Calculated properties

crystal & space group & case & lab value & functional & volume [Å³/atom] \\
\hline
hcp Re & P63/mmc & at 10 GPa & Re (P63/mmc) at ambient pressure: volume = 14.71 Å³/atom (diffraction) & EAM (force field) & 14.3 \\